Compound	Space group	Case	Functional	Volume [A^3/atom]	lab value
cubic TiPdZnAl	F4̄3m	-	rev-vdW-DF2	15.1	-
orthorhombic ordered Hf₀.₅Zr₀.₅O₂	Cmmm	pressurized to 3 GPa	LDA	12.2	-
rhombohedral InS (indium monosulfide)	R3̄m	(0001)-plane biaxial strain: -1%	rev-vdW-DF2	26.4	unstrained InS (Pnnm): volume 23.29 Å³/atom (diffraction)
BN	P-6m2	+1.5% uniaxial strain along [0001]	SCAN+rVV10	8.9	unstrained BN (F-43m): volume 5.91 Å³/atom (diffraction)
Y2LuAlO	P4/mmm	at 10 GPa	MACE-MPA-0 (machine-learned potential)	19.0	-
orthorhombic HfPdSi	Pnma	-	PBEsol	15.7	volume 16.05 Å³/atom (diffraction)
α-Zn2V2O7	C2/c	-	PBEsol	13.2	Zn2V2O7 (C2/m): volume 12.71 Å³/atom (diffraction)
tetragonal PtCuAl₆	P4/mmm	-	MACE-MPA-0 (machine-learned potential)	14.9	-